At the DFT (r2SCAN) level, Pb2TiSnO6 in Pmm2 (+0.75% biaxial strain in the (001) plane) shows a calculated smallest direct gap of 2.712 eV.
At the HSEsol level, S1 Se3 Te2 Zn6 in P3m1 shows a calculated smallest direct gap of 1.289 eV.
According to DFT-LDA, Cu2CdTiS4 in I-42m (-2.25% biaxial strain in the (110) plane) has a calculated smallest direct gap of 0.741 eV.
According to AM05, ordered In$_{0.2}$Ga$_{0.8}$P$_{0.6}$As$_{0.4}$ in R3m has a calculated smallest direct gap of 0.819 eV.
At the DFT (PBE) level, Mg5 O6 Zn1 in C2/m shows a calculated smallest direct gap of 3.652 eV.
At the WC level, alpha-cristobalite silica shows a calculated smallest direct gap of 5.706 eV. As measured, SiO2 (P42/mnm) has an optical gap of 8.75 eV (single crystal, 290 K, optical absorption threshold).
At the GW (G0W0 from PBE) level, 3R-gallium selenide shows a calculated smallest direct gap of 1.741 eV. In the lab, it shows a band gap of 2.0 eV.
According to HSE06@PBE, ordered Ta$_{1.5}$Nb$_{0.5}$O$_{5}$ in P4mm has a calculated smallest direct gap of 3.184 eV.
At the DFT-LDA level, As2 Cs1 Ge1 Na1 in Ima2 shows a calculated smallest direct gap of 0.914 eV.
At the PBE0 level, ordered Cd$_{0.5}$Zn$_{0.5}$Te in R3m shows a calculated smallest direct gap of 2.411 eV.
According to GW (G0W0 from PBEsol), 1T-tin diselenide has a calculated smallest direct gap of 1.265 eV. As measured, it has a smallest direct gap of 1.97 eV (CdI2 type, single crystal, 77 K, allowed direct transitions, optical absorption edge).
According to r2SCAN+D3(BJ)-ATM+SOC, zinc-blende GaSb in F-43m has a calculated smallest direct gap of 0.296 eV. Experiment gives GaSb (F-43m) a band gap of 0.73 eV (zinc blende, 300 K, direct).
According to LDA (VWN), Al3 As2 P1 in P3m1 (at 2 GPa) has a calculated smallest direct gap of 2.159 eV.
According to GW (G0W0 from PBE), 6H-silicon carbide (at 12 GPa, started as P63mc (form 2)) has a calculated smallest direct gap of 4.124 eV. In the lab, SiC (cubic, F-43m) at ambient pressure shows a smallest direct gap of 6.0 eV (300 K).
At the hybrid DFT (HSE06) level, As1 Bi1 S1 Te2 in R3m shows a calculated smallest direct gap of 0.286 eV.
At the DFT (PBE) level, Al1 Bi2 O6 Sc1 in P4/mmm shows a calculated smallest direct gap of 1.102 eV.
At the HSE06@PBE level, As4 K2 S7 in C2/c shows a calculated smallest direct gap of 2.708 eV.
At the DFT (r2SCAN) level, cubic BTO in Pm$\bar{3}$m (started as Pm-3m) shows a calculated smallest direct gap of 2.377 eV. As measured, it has a band gap of 3.41 eV (thermal gap from high-temperature equilibrium conductivity (above 600 C), conductivity minimum vs PO2).
At the HSE06@PBE level, Na1 Nb1 S2 in P6$_{3}$/mmc (+3% biaxial strain in the (10-10) plane, other dimensions held) shows a calculated smallest direct gap of 1.589 eV.
At the DFT (PBEsol) level, HfZr2TiO8 in Pmm2 (at 12 GPa) shows a calculated smallest direct gap of 1.890 eV.
According to GW (G0W0 from PBE), hexagonal boron nitride has a calculated smallest direct gap of 5.147 eV. Measurements on BN (hexagonal (layered), P63/mmc) find a smallest direct gap of 6.42 eV (film, 300 K, photocurrent excitation spectroscopy).
At the vdW-DF level, cubic PTO shows a calculated smallest direct gap of 1.754 eV.
At the HSE03 level, MgZnSn4O10 in Amm2 shows a calculated smallest direct gap of 2.770 eV.
At the HSEsol level, Sc2InN3 in P-3m1 shows a calculated smallest direct gap of 3.342 eV.
According to B3LYP, sodium sulphate in Cmcm has a calculated smallest direct gap of 7.198 eV.
At the HSE06@PBE level, Ge2 Na1 O6 Y1 in P4/mmm (at 4 GPa) shows a calculated smallest direct gap of 3.989 eV.
At the HSE06@PBE level, LiSiNO in Pca21 (-3.6% uniaxial strain along [010]) shows a calculated smallest direct gap of 7.128 eV.
According to PBE0, cubic zinc selenide (+2% biaxial strain in the (111) plane) has a calculated smallest direct gap of 2.434 eV. In the lab, unstrained ZnSe (F-43m) shows a band gap of 2.7 eV (bulk).
According to HSE06@PBE, As1 H1 Li4 in I4$_{1}$/a has a calculated smallest direct gap of 2.051 eV.
According to DFT (PBE), antifluorite lithium telluride in Fm$\bar{3}$m (at 1.5 GPa) has a calculated smallest direct gap of 3.374 eV.
At the PBE0@PBE level, Al2 Ga3 In1 N6 in P3m1 (+2.25% biaxial strain in the (0001) plane, other dimensions held) shows a calculated smallest direct gap of 2.765 eV.
According to hybrid DFT (HSE06), Ge1 Hf2 O6 in C222 has a calculated smallest direct gap of 6.073 eV.